LDA gives anatase titania (I4_1/amd) a formation energy of -3.4 eV/atom. Measurements on it find a formation enthalpy of -945 kJ/mol (anatase, 298 K).
PBEsol predicts that lacunar spinel GaNb4S8 has a volume of 19 Å³/atom. When it is measured, the volume is 19.14 Å³/atom (293 K, diffraction).
revPBE predicts that PdGa (P2_13) has a longitudinal speed of sound of 4.41 km/s, a transverse speed of sound of 2.26 km/s and a Debye temperature of 302 K.
G0W0@HSE06 gives CsYZnSe3 (Cmcm) (on the r2SCAN+rVV10 structure) a theoretical least direct gap of 4.03 eV. In experiments on CsYZnSe3 (Cmcm), the optical gap is 2.41 eV (orthorhombic, (010) face).
SCAN predicts that strontium hydroxide (Pnma) has a lattice constant a of 9.780 Å, a lattice constant b of 3.900 Å and a lattice constant c of 6.001 Å.
r2SCAN gives sodium aluminum fluoride (P2_1/c) an electronic permittivity of 1.83.
HSE06+D3 gives CaTa4O11 (P6_322) a static dielectric constant of 33. In the lab, it shows a static permittivity of 52.3 (along c, LCR meter).
revPBE gives monoclinic europium(III) phosphate an isotropic shear modulus of 39.8 GPa, an isotropic Young's modulus of 102 GPa, an isotropic Poisson's ratio of 0.283, an elastic constant C11 of 174 GPa, an elastic constant C12 of 49.6 GPa and an elastic constant C13 of 58.4 GPa. In the lab, it shows a shear modulus of 62 GPa (polycrystal) and a Young's modulus of 158 GPa (monazite).